DFT results

According to r2SCAN, from the optical spectrum, rutile O2Ta has a ħω_p (Drude) of 4.96 eV.

At the linear response in r2SCAN level, Tm4S3 (R-3m) shows an electron-phonon mass enhancement parameter λ at the r2SCAN level of 0.39.

At the r2SCAN+rVV10 level, AuIn7Pt3Sn (#160) shows a V/N of 22.0 Å³/atom.

At the HSE06 level, β-B2O3 (Cmc21) shows a theoretical VBM–CBM gap of 10.63 eV. When B2O3 (phase not stated) is measured, the band gap is 9.0 eV.

At the r²SCAN level, perovskite GaLuO3 (#62) shows a bulk elastic modulus of 208 GPa.

According to HSEsol, Ba3OSn (#194) has a V/N of 31.8 Å³/atom. When Ba3OSn (Pm-3m) is measured, the volume is 32.34 Å³/atom (diffraction).

According to r2SCAN+rVV10, CuIn (P6/mmm) has a heat of formation of -0.06 eV atom⁻¹.

At the r²SCAN level, Y7ZrW4N16 (P-1) shows a heat of formation of -1.47 eV atom⁻¹.